First-principles data

Compound & Symmetry & Case & Theory & Remark & Result & observed \\
\hline
β-cristobalite silica & I-42d & P = 4 GPa & PET-OMat-S (machine-learned potential) & - & volume 13.5 Å^3/atom & SiO2 (P3221) at ambient pressure: volume = 12.55 Å³/atom (diffraction) \\
LiAsCl6 & R-3 & - & DFT-PBEsol & - & elastic stiffness constant C$_{33}$ 41.43 GPa; elastic stiffness constant C$_{44}$ 7.97 GPa; Voigt-Reuss-Hill Poisson ratio ν$_{VRH}$ 0.291; longitudinal sound speed in the polycrystalline material 3.209 km s⁻¹; shear sound speed (polycrystalline) 1.743 km s⁻¹; Debye temperature (elastic) 206.2 K & - \\
TiWAlC & P6$_3$mc & - & WC & - & volume 13.3 Å^3/atom & - \\
ScInAlN$_3$ & P3m1 & - & DFT-PBEsol & - & static dielectric constant 33.8 & - \\
SrMg$_2$N$_2$ & P-3m1 & +0.8% biaxial strain parallel to (0001) & DFT (LDA) & - & volume 14.0 Å^3/atom & - \\
rock-salt lutetium monosulfide & - & - & revPBE & - & theoretical bandgap energy 0.00 eV & - \\
AlIrAgCu & P3m1 & - & optB88-vdW & - & volume 14.8 Å^3/atom & - \\
hcp Cd & P63/mmc & at 3 GPa & DFT (LDA) & - & mean density of states in a window of roughly ±0.2 eV centred on E$_F$ 0.243 states/eV per atom & - \\
rock-salt lead sulfide & - & - & DFT-PBEsol & - & arithmetic mean of the Voigt and Reuss shear moduli 32.93 GPa; polycrystalline Young's modulus (Hill) 83.54 GPa; elastic stiffness constant C$_{11}$ 148.6 GPa; elastic stiffness constant C$_{12}$ 15.87 GPa; elastic stiffness constant C$_{44}$ 19.75 GPa; max. Γ phonon freq. (computed cell) 116.7 cm^-1 & shear modulus = 32.6 GPa (galena, 293 K), Young's modulus = 68.95 GPa (polycrystal, resonant ultrasound spectroscopy), C11 = 126 GPa (cubic, single crystal, 298 K), C12 = 28.9 GPa (galena, 298 K), C44 = 25 GPa (galena, single crystal, 298 K) \\
2H-SiC & P63mc & +1.5% biaxial strain in the (0001) plane & DFT-PBEsol & - & elastic stiffness constant C$_{33}$ 517.4 GPa; elastic stiffness constant C$_{44}$ 149.9 GPa; strain energy per atom 8.269 meV atom⁻¹; average in-plane stress (σ$_{xx}$ + σ$_{yy}$)/2 (tensile > 0) 8.491 GPa; Voigt-Reuss-Hill Poisson ratio ν$_{VRH}$ 0.153; longitudinal sound speed in the polycrystalline material 11.84 km s⁻¹ & unstrained SiC (phase not stated): Poisson's ratio = 0.16 (ceramic, hot pressed), longitudinal speed of sound = 11.94 km/s (ceramic, sintered, 3.16 g/cm3) \\
B$_2$NP & Cm & +1.5% [010] uniaxial strain & GFN1-xTB (tight binding) & - & volume 9.9 Å^3/atom & - \\
cubic Laves phase SrIr$_2$ & - & - & r2SCAN+SOC & - & mean density of states in a window of roughly ±0.2 eV centred on E$_F$ 0.975 states/eV per atom & - \\
rock-salt potassium bromide & - & - & DFT-PBE & - & Voigt-Reuss-Hill Poisson ratio ν$_{VRH}$ 0.265; longitudinal sound speed in the polycrystalline material 2.995 km s⁻¹; shear sound speed (polycrystalline) 1.694 km s⁻¹; Debye temperature (elastic) 167.3 K & Poisson's ratio = 0.3 (rocksalt), longitudinal speed of sound = 3.032 km/s (NaCl structure, polycrystal, derived from elastic constants and density, VRH average), transverse speed of sound = 1.685 km/s (NaCl structure, polycrystal, derived from elastic constants and density, VRH average), Debye temperature = 177 K (calorimetric, low-temperature limit) \\
Pt$_2$Al$_3$ & P-3m1 & -1.5% biaxial strain parallel to (0001) & MEAM (force field) & - & volume 15.9 Å^3/atom & - \\
AlB2-type tantalum diboride & - & - & PET-OMAD-S (machine-learned potential) & - & arithmetic mean of the Voigt and Reuss shear moduli 181.9 GPa; polycrystalline Young's modulus (Hill) 445.1 GPa; elastic stiffness constant C$_{11}$ 521.4 GPa; elastic stiffness constant C$_{12}$ 123.1 GPa; elastic stiffness constant C$_{13}$ 190.3 GPa; elastic stiffness constant C$_{33}$ 372.8 GPa & shear modulus = 228 GPa (powder), Young's modulus = 551 GPa \\
hexagonal lithium antimonide & P6$_3$/mmc & - & GLLB-SC & - & hole conductivity effective mass (directional harmonic mean) 0.488 mₑ & - \\
BaAgSF & P4/nmm & - & DFT (LDA) & - & volume 19.5 Å^3/atom & - \\
lithium bifluoride & R-3m & - & DFT-PBE & - & elastic stiffness constant C$_{33}$ 192.9 GPa; elastic stiffness constant C$_{44}$ 9.65 GPa; Voigt-Reuss-Hill Poisson ratio ν$_{VRH}$ 0.311 & - \\
MgTiB$_4$ & Pmmm & - & DFT (LDA) & - & K$_0$ 215 GPa & - \\
ZrPtGe & F-43m & - & GW (G0W0 from PBE) & - & theoretical smallest direct gap 2.433 eV & - \\
zinc selenide & - & -1% biaxial strain parallel to (111) & PET-OMat-S (machine-learned potential) & - & strain energy per atom 1.760 meV atom⁻¹; average in-plane stress (σ$_{xx}$ + σ$_{yy}$)/2 (tensile > 0) -1.214 GPa & - \\
GaBPSb & P3m1 & -1.5% [0001] uniaxial strain & HSE06@PBE & - & theoretical smallest direct gap 1.432 eV & - \\
Ca3BN3 & P4/mmm & -1.2% biaxial strain in the (001) plane & DFT-PBEsol & without LO-TO splitting & top zone-centre optical mode 1706 cm^-1 & - \\
Ag$_2$InAu & P4/mmm & - & DFT (r2SCAN) & - & formation energy -0.11 eV/atom & - \\